DFT results

Q: What does r2SCAN, with independent particles give for Ni2In-type dicobalt germanide?
A: The k (film, λ = 365 nm) is 2.17 and the refractive index n of the film at 365 nm is 2.49.

Task: estimate the G0W0@r2SCAN result for Cs$_{2}$NaScI$_{6}$ in Fm$\bar{3}$m.
Answer: theoretical lowest direct QP bandgap (G0W0, before subtracting the exciton binding energy) 4.59 eV

Task: estimate the r2SCAN result for brannerite-type zinc metavanadate.
Answer: modulus of rigidity 37 GPa and elastic modulus 93 GPa

Q: What does Boltzmann equation in r2SCAN give for LaGaOSe$_{2}$ in Pca2$_{1}$ (temperature: 300, grain: 1)?
A: The average lattice thermal conductivity at 300 K from the Boltzmann transport equation with r2SCAN is 3.93 W m⁻¹ K⁻¹, the κ$_{lat}$ along the lowest-conductivity axis (T = 300 K, BTE, r²SCAN) is 2.07 W m⁻¹ K⁻¹, the max-to-min anisotropy ratio of the phonon thermal conductivity at 300 K from r²SCAN BTE calculations is 2.53, the mean ratio of phonon line width to phonon frequency at 300 K (DFT-BTE, r2SCAN) is 1.57 %, the ratio of coherence conductivity κ$_{c}$ to total lattice thermal conductivity κ$_{L}$ at 300 K (BTE with the r2SCAN functional) is 4.22 % and the r2SCAN-BTE mean phonon thermal conductivity κ$_{ph}$ at 300 K with 1 nm grains is 0.544 W m⁻¹ K⁻¹.

Task: estimate the AMSET (on r2SCAN's bands) result for ZrP$_{2}$Se$_{6}$ in R3.
Answer: electron mobility in the photodiode 10.1 cm2/V·s and hole drift mobility in the photodiode 11.8 cm2/V·s

Q: What does r2SCAN+rVV10 give for SrZn$_{2}$P$_{2}$ in P$\bar{3}$m1?
A: The bulk elastic modulus is 72 GPa.

Task: estimate the r2SCAN result for LaMg$_{3}$Ga$_{2}$ in C2/m.
Answer: total magnetic moment per atom 0.00 μ_B/atom

Task: estimate the r2SCAN result for HfGe(1 1 0) surface in Pnma.
Answer: γ$_{surf}$ 1.46 J m⁻²

Q: What does r2SCAN give for Y$_{3}$Zr$_{2}$Sb$_{3}$ in P6$_{3}$/mcm?
A: The crystal density is 6.68 g/cc, the decomposition energy (negative if stable) is 44 meV atom⁻¹, the E$_{coh}$ is 4.94 eV atom⁻¹ and the D(E$_{F}$) is 0.52 per eV per atom.

Task: estimate the strained cells' levels (r2SCAN, without spin-orbit coupling) result for LaPaS$_{4}$ in R$\bar{3}$m.
Answer: deformation potential E$_{def}$ of the valence band 1.6 eV

Q: What does r2SCAN give for Zr$_{2}$SeS$_{2}$ in C2/m?
A: The bandwidth of hyperbolic dispersion is 0.00 eV, the metric chroma (C*) is 16, the L* value is 58.4, the red–green coordinate a* is 15, the b* color value (+ yellow, − blue) is 7 and the smallest principal plasma frequency ħω_p is 3.03 eV.

Q: What does r2SCAN give for Nb$_{3}$Bi in Pm$\bar{3}$n?
A: The modulus of rigidity is 70 GPa and the elastic modulus is 184 GPa.

Q: What does r2SCAN give for octalithium plumbate in R$\bar{3}$?
A: The cell volume per atom is 9.2 A^3/atom.
Experimentally, it has a volume of 9.24 Å³/atom (diffraction).

Q: What does r2SCAN give for ZrMnFe in Amm2?
A: The ΔE$_{f}$ is -0.14 eV atom⁻¹.

Task: estimate the r2SCAN result for ScPdCu4 in F-43m.
Answer: total magnetic moment per atom 0.00 μ_B/atom

Task: estimate the r2SCAN's bands fitted to HSE06's (with spin-orbit coupling) result for half-Heusler LiGaSi.
Answer: energy gap E$_{g}$ of the band structure used, at the HSE06+SOC level 0.50 eV

Q: What does r2SCAN give for PtTeO$_{4}$ in P4$_{2}$/m?
A: The total magnetic moment per atom is 0.00 μ_B/atom.

Task: estimate the Boltzmann equation in r2SCAN result for MgHfN2 in I41/amd.
Answer: mean ratio of phonon line width to phonon frequency at 300 K (DFT-BTE, r2SCAN) 1.63 % and orientationally averaged κ$_{lat}$ at 300 K from r2SCAN 15.3 W m⁻¹ K⁻¹

Q: What does r2SCAN give for Cd$_{2}$GeTe$_{4}$ in I$\bar{4}$?
A: The theoretical Kane energy parameter of the lowest vertical band-to-band transition is 4.01 eV.

Task: estimate the B3LYP result for ordered Mg$_{0.25}$Zn$_{0.75}$O in Cm.
Answer: theoretical bandgap 3.35 eV
Experimentally, Mg0.25Zn0.75O (alloy, wurtzite, P63mc) has a band gap of 3.8 eV (film, 300 K, optical absorption).

Q: What does r2SCAN give for Y$_{2}$Ir$_{9}$B$_{6}$ in R$\bar{3}$m?
A: The total magnetic moment per atom is 0.00 μ_B/atom.

Task: estimate the Boltzmann equation in r2SCAN, with Ca's mass set to 87.6 result for calcium stannate in Pnma (temperature: 300, grain: 20, mass of: Ca, mass: 87.6).
Answer: Tr(κ$_{ph}$)/3 at T = 300 K from the phonon Boltzmann equation at the r2SCAN level, with one atomic species assigned a different mass 6.28 W m⁻¹ K⁻¹, phonon thermal conductivity κ$_{ph}$ in the highest-κ direction at 300 K, from the Boltzmann equation with r2SCAN and a modified mass for one element 6.42 W m⁻¹ K⁻¹, lowest directional κ$_{L}$ at 300 K (r2SCAN, phonon BTE, mass of one element altered) 6.21 W m⁻¹ K⁻¹, κ$_{lat}$ anisotropy ratio (max/min) at 300 K from the r2SCAN phonon BTE with mass substitution on a single element 1.03, r2SCAN BTE isotope-pure κ$_{ph}$ at T = 300 K, averaged over directions, with one element assigned a different mass 6.35 W m⁻¹ K⁻¹ and mean relative phonon linewidth at 300 K (BTE, r2SCAN, one element's mass changed) 2.41 %

Q: What does r2SCAN give for the (110) surface of Zn4TeSe3 in I-42m?
A: The γ$_{surf}$ is 0.38 J m⁻².

Task: estimate the r2SCAN result for Ba$_{2}$CdGe$_{3}$ in Fmmm.
Answer: ΔE$_{f}$ -0.57 eV atom⁻¹

Q: What does r2SCAN give for rock salt zinc selenide?
A: The total magnetic moment per atom is 0.00 μ_B/atom.

Task: estimate the r2SCAN result for SrPdCu in Pnma.
Answer: cell volume per atom 21.2 A^3/atom

Task: estimate the r2SCAN result for In$_{5}$S$_{7}$ in C2/m.
Answer: phonon-limited resistivity at 300 K along the most conductive direction (r2SCAN, with any spin-orbit correction) 45.12 μΩ cm

Q: What does r2SCAN give for TbScAgGa3 in P3m1?
A: The cell volume per atom is 19.6 A^3/atom.

Task: estimate the r2SCAN+rVV10 result for Ag$_{2}$PbCdTe$_{3}$S in Cm.
Answer: total magnetic moment per atom 0.00 μ_B/atom

Q: What does HSE06 give for Cu$_{2}$CdSiTe$_{2}$S$_{2}$ in C2?
A: The theoretical minimum direct band gap is 1.62 eV.

Q: What does r2SCANh give for Y$_{2}$Mo$_{2}$O$_{7}$ in Fd$\bar{3}$m?
A: The theoretical minimum direct band gap is 0.92 eV, the crystal density is 5.93 g/cc and the decomposition energy (negative if stable) is 23 meV atom⁻¹.

Task: estimate the r2SCAN result for baddeleyite-type hafnium oxide.
Answer: crystal density 10.10 g/cc, decomposition energy (negative if stable) -389 meV atom⁻¹ and E$_{coh}$ 7.82 eV atom⁻¹
When it is measured, the density is 10.3 g/cm³ (monoclinic, powder) and the cohesive energy is 7.6959 eV per atom (monoclinic, 0 K).